Computed values

- monoclinic RbInI4O12 (C2), -0.5% biaxial strain parallel to (001): r²SCAN cell parameter a 13.14 Å, cell parameter along the b axis 5.526 Å, c 9.031 Å, calculated density 4.856 g/cm3, mean distance to the closest neighbouring atom 1.884 Å, shortest center-to-vertex distance in the O coordination polyhedron 1.786 Å
- monoclinic Li2SnGeS4 (Cm): HSE06 cell parameter a 8.301 Å, cell parameter along the b axis 9.168 Å, c 5.950 Å, calculated density 3.208 g/cm3, mean distance to the closest neighbouring atom 2.334 Å, interaxial angle β in the conventional cell 130.3 degrees
- monoclinic GeSi5 (P2/c): r²SCAN cell parameter a 5.477 Å, cell parameter along the b axis 5.477 Å, c 8.659 Å, calculated density 2.871 g/cm3, mean distance to the closest neighbouring atom 2.364 Å, interaxial angle β in the conventional cell 108.4 degrees
- V3Ni (Pm-3n): r²SCAN cell parameter a 4.641 Å, calculated density 7.027 g/cm3, mean distance to the closest neighbouring atom 2.389 Å, shortest center-to-vertex distance in the V coordination polyhedron 2.321 Å, largest V–ligand distance in the first coordination shell 2.842 Å [expt.: a = 4.708 Å (A15)]
- Ru3Ni3Ge2Si2 (Cm): r²SCAN cell parameter a 12.40 Å, cell parameter along the b axis 3.837 Å, c 6.922 Å, calculated density 8.236 g/cm3, mean distance to the closest neighbouring atom 2.357 Å, interaxial angle β in the conventional cell 123.5 degrees
- triclinic Cr4Al11 (P-1): PBEsol cell parameter a 5.038 Å, cell parameter along the b axis 5.096 Å, c 8.878 Å, calculated density 3.883 g/cm3, mean distance to the closest neighbouring atom 2.497 Å, shortest center-to-vertex distance in the Al coordination polyhedron 2.445 Å
- orthorhombic Mn3CuAl4 (Pmmm), -2.4% biaxial strain parallel to (001): PBEsol cell parameter a 2.781 Å, cell parameter along the b axis 4.076 Å, c 8.470 Å, calculated density 5.816 g/cm3, mean distance to the closest neighbouring atom 2.467 Å, shortest center-to-vertex distance in the Cu coordination polyhedron 2.467 Å
- orthorhombic Ag3AlF8 (C222), +2% [100] uniaxial strain: r²SCAN cell parameter a 5.675 Å, cell parameter along the b axis 10.51 Å, c 6.241 Å, calculated density 4.484 g/cm3, mean distance to the closest neighbouring atom 1.949 Å, shortest center-to-vertex distance in the F coordination polyhedron 1.790 Å
- monoclinic HgN2 (C2/m), at 2 GPa: PBEsol (remark: doubtful: the cells may differ in a second way, such as a distortion that only some of them made, so their differences needn't come from the stated change) cell parameter a 3.342 Å, cell parameter along the b axis 4.980 Å, c 6.645 Å
- rhombohedral Ba2Pt (R-3m): PBEsol cell parameter a 4.513 Å, c 21.66 Å, calculated density 6.126 g/cm3
- trigonal NbPt3S3Se5 (P3m1), +2.25% [0001] uniaxial strain: r2SCAN+D3(BJ) cell parameter a 3.590 Å, c 22.68 Å, calculated density 7.670 g/cm3, mean distance to the closest neighbouring atom 2.479 Å, shortest center-to-vertex distance in the S coordination polyhedron 2.409 Å, largest S–ligand distance in the first coordination shell 2.410 Å
- triclinic C16H8N2 (P-1): r2SCAN+D3(BJ) (remark: doubtful: two programs disagree under rVV10) cell parameter a 3.763 Å [expt.: a = 3.798, b = 8.391, c = 9.099 Å (103 K, X-ray diffraction, on the paper's own axes)]